CoTi (P4/mmm) by GGA-PBE -> net magnetic moment 0.42 μB per atom
MnCoAlIn (Imma) by PET-OMat-S (machine-learned potential) -> formation energy 0.00 eV per atom
Cd2NiCoSb8 (P-1) by GGA-PBE -> density 7.396 g/cm³, mean distance to the nearest neighbour 2.603 Å, lattice constant a 6.592 Å, lattice constant b 6.626 Å, lattice constant c 6.767 Å, mean distance from Ni to its 6 nearest neighbours 2.607 Å
Al3YN4 (Cm) by GGA-PBE -> shortest distance between two atoms 1.871 Å
As2Se3 (C2/m), two-dimensional crystal, number of layers: 2 by GLLB-SC -> theoretical band gap 1.32 eV [experimental value: bulk As2Se3 (amorphous): optical gap = 1.8 eV (bulk glass)]
Nb3V2CN4 (Amm2), B substituting for N (site 2 of 4), 12.5% B by r2SCAN+rVV10 -> density of states within about 0.4 eV of the Fermi level 0.490 states/eV per atom
β-ZrSi, (010) face, 14.9 Å thick by GGA-PBEsol -> work function 3.30 eV
brucite (MgH2O2), two-dimensional crystal, number of layers: 5 by PBE+D3(BJ) (remark: doubtful) -> electron affinity 1.12 eV
NiPt2Fe (P4/mmm), copper incorporated on the iron sublattice (Cu_Fe), with 25% copper by GGA-PBE -> density of states within about 0.4 eV of the Fermi level 0.863 states/eV per atom, spin polarisation near the Fermi level -34.82 %, net spin moment of the cell 15.24 μB, largest spin moment on one atom 3.139 μB
ScSrB4C4 (P4/m) by optB88-vdW -> density of states within about 0.4 eV of the Fermi level 0.123 states/eV per atom
H2MnO2 (C2/m), cobalt incorporated on the manganese sublattice (Co_Mn), substituted fraction x = 1/6 by rev-vdW-DF2 -> lattice constant a 5.680 Å, lattice constant b 3.287 Å, lattice constant c 4.607 Å, mean distance from the doped site to its 6 nearest neighbours 2.132 Å, change in volume per atom -1.995 %
IrPd2Ni3Si3 (Amm2) by PET-OMat-S (machine-learned potential) -> transverse speed of sound in a polycrystal 2.668 km/s, elastic Debye temperature 382.8 K
cubic K3Sb, (110) face, 14.5 Å thick by DFT-LDA -> surface energy 0.34 J/m²
rock-salt SnTe, (001) face, 12.6 Å thick by HSE (remark: doubtful: the k-points may have missed a band edge, or a crossing of bands) -> theoretical band gap 0.95 eV [experimental value: bulk SnTe (rock salt, Fm-3m): band gap = 0.18 eV]
ScInGa2O6 (R3), Pb substituting for In, 1 in 4 by RPBE (remark: doubtful: it includes the strain energy of another functional's geometry) -> substitution energy 2.39 eV
ordered Hf0.5Ti0.5Ge0.5Si1.5 (C2), (100) face, 6.5 Å thick by GGA-PBE (remark: doubtful: it includes the strain energy of another functional's geometry) -> surface energy 1.68 J/m²
rock-salt ZnO (Fm-3m) by GGA-PBEsol -> theoretical widest gap near the Fermi level 0.646 eV, theoretical gap between filled and empty levels 0.646 eV [experimental value: ZnO (P63mc): band gap = 3.2 eV (300 K)]
ordered Sn0.5Ge0.5Te (R3m), (11-20) face, 6.4 Å thick by GGA-PBEsol -> ionization potential 4.61 eV
Nb2VCN2 (I4/mmm), neutral N vacancy, 30-atom cell by GGA-PBE -> density of states within about 0.4 eV of the Fermi level 0.553 states/eV per atom
rhombohedral Ni3S2, (0001) face, 9.5 Å thick by r²SCAN -> density of states within about 0.2 eV of the Fermi level 0.797 states/eV per atom
GeSiN2O (P21), (100) face, 19.2 Å thick by SevenNet-l3i5 (machine-learned potential) -> surface energy 1.66 J/m²
CoRuSi2 (P4/mmm) by SevenNet-0 (machine-learned potential) -> bulk modulus 206 GPa
Nb2CN (P-6m2), (11-20) face, 8.9 Å thick by GGA-PBEsol -> work function 4.03 eV
ordered Cd0.8Zn0.2Se0.2S0.8 (Cm) by GGA-PBEsol -> hole mass (harmonic mean over directions) 0.268 m_e, energy of mixing from Cd4ZnS5 and Cd4ZnSe5 in the Cm structure 3.082 meV/atom
Ni2InSb (Pmn21), (100) surface, 3.8 Å film by GGA-PBE -> surface energy 0.98 J/m²
TaTiSi4 (Amm2), (010) face, 5.3 Å thick by DFT-LDA (remark: doubtful: it includes the strain energy of another functional's geometry) -> surface energy 2.36 J/m²
ordered InP0.5As0.5 (P1), tin incorporated on the indium sublattice (Sn_In) (site 2 of 6), substituted fraction x = 1/12 by GGA-PBE -> lattice constant a 4.313 Å, lattice constant b 7.442 Å, lattice constant c 11.35 Å, mean distance from the doped site to its 4 nearest neighbours 2.644 Å, change in volume per atom 1.099 %
HfZrO4, sheet by GGA-PBEsol -> mean electron effective mass 1.41 electron masses
NiPtMo (Imm2) by GGA-PBEsol -> volume 13.5 Å³ per atom
PdPtSbSn (P3m1), (11-20) surface, 6.2 Å film by GGA-PBEsol -> work function 4.51 eV
BiSrS2F (P4/nmm), two-dimensional crystal, 1-layer slab by rev-vdW-DF2 -> formation energy -1.89 eV per atom
RbSnI3 (Pm-3m) by GGA-PBE -> volume 49.0 Å³ per atom [experimental value: RbSnI3 (Pnma): volume = 41.84 Å³/atom (diffraction)]